First-principles data

Crystal	Space group	System	lab value	Theory	Remark	Atomic volume [Å3/atom]
YAlO3	#62	-	YAlO3 (P63/mmc): volume = 12.34 Å³/atom (diffraction)	PBEsol	-	10.2
Cd2AuZn3	#166	-	-	r2SCAN	-	17.1
Fe2CoPd3Ni2	#160	at 3 GPa	-	MACE-MPA-0 (machine-learned potential)	-	13.0
TiVN2	#166	+2.4% uniaxial strain along [11-20]	-	PET-OMAD-S (machine-learned potential)	-	8.9
GePb11	P31m	-	-	PBEsol	-	39.3
Bi6Se5	#12	-	-	PET-MAD-S 1.6 (machine-learned potential)	-	30.0
Ba4Pt	Pm-3m	-	-	r²SCAN+rVV10	-	50.5
TaMoRuCo4Rh	#38	-	-	PBEsol	-	12.3
Ag2ScAlO4	#10	-	-	r2SCAN	-	12.4
MgPb3Se2Te2	#160	-1% biaxial strain in the (10-10) plane	-	HSE06	-	29.3
Ni7Si	#187	-	-	r2SCAN	doubtful	10.5
PdAl2F5	#123	-	-	SevenNet-l3i5 (machine-learned potential)	-	16.6
CdGeTeO6	P-31m	-0.5% biaxial strain in the (0001) plane	-	rev-vdW-DF2	-	12.7
NbO2	#225	-	NbO2 (I41/a): volume = 11.68 Å³/atom (diffraction)	mBEEF	-	10.2
CoPtNi2Si4	#107	-	-	PET-OMat-S (machine-learned potential)	-	12.4
Cu3IrIn8	Pm-3m	at 1.5 GPa	-	PBEsol	-	20.3
TaMnNi5Rh	#47	-	-	r2SCAN	-	12.1
In4Bi	#164	-	-	r2SCAN	-	27.9
Pd2NiSi4	#166	-	-	r²SCAN+rVV10	-	14.7
famatinite-type Cu3SbSe4	-	-1.5% biaxial strain in the (110) plane	unstrained Cu3SbSe4 (I-42m): volume = 22.59 Å³/atom (diffraction)	PET-OMAD-S (machine-learned potential)	-	21.8
ZnGa2AsPO7	#146	-	-	r2SCAN	-	13.5
Mg3BN3	#123	-1% biaxial strain in the (001) plane	unstrained Mg3BN3 (P63/mmc): volume = 12.46 Å³/atom (diffraction)	MACE-MPA-0 (machine-learned potential)	-	10.7
Au2HgSiS2Se2	#42	-	-	HSE06	-	23.8
Y3Sb2Se	#71	-	-	r2SCAN	-	28.0